DFT results

Within PET-OMAD-S (machine-learned potential), lithium zinc antimonide (LiZnSb) (space group P63mc, #186) is found to have a volume of 19.8 Å³/atom.
Within DFT-PBE, LuY3Mg2 (space group C2, #5) is found to have a volume of 29.3 Å³/atom.
Within PET-OMat-S (machine-learned potential), hexagonal nickel(II) sulfide is found to have a volume of 13.3 Å³/atom. As measured, it has a volume of 13.71 Å³/atom (300 K, diffraction).
CrMn2O6 (space group Cmce) was studied in PBE+D3(BJ), where its volume equals 11.0 Å³/atom.
YGaAl2O6 (space group R3) was studied in DFT-r2SCAN, where its volume equals 10.0 Å³/atom.
HfGeSi2O8 (space group Pmmm, #47) was studied in DFT-PBE, where its volume equals 9.8 Å³/atom.
PdNiLi4As4 (space group C2/m, #12) was studied in DFT-PBEsol, where its volume equals 17.1 Å³/atom.
Within DFT-PBEsol, Sn3GeSi2N8 (space group Pm) is found to have a volume of 13.4 Å³/atom.
Within GFN1-xTB (tight binding), NiCo3Si8 (space group Pm-3m, #221) is found to have a volume of 13.9 Å³/atom.
zinc blende gallium nitride (space group F-43m, #216) was studied in DFT-PBE, where its volume equals 11.8 Å³/atom. Measurements on GaN (P63mc) find a volume of 11.52 Å³/atom (diffraction).
ZnTe (space group F-43m) was studied in DFT-PBEsol, where its volume equals 27.8 Å³/atom. In the lab, it shows a volume of 28.22 Å³/atom (diffraction).
Within PBE+D3(BJ), Sn2VSSe5 (space group Cm, #8) is found to have a volume of 23.6 Å³/atom.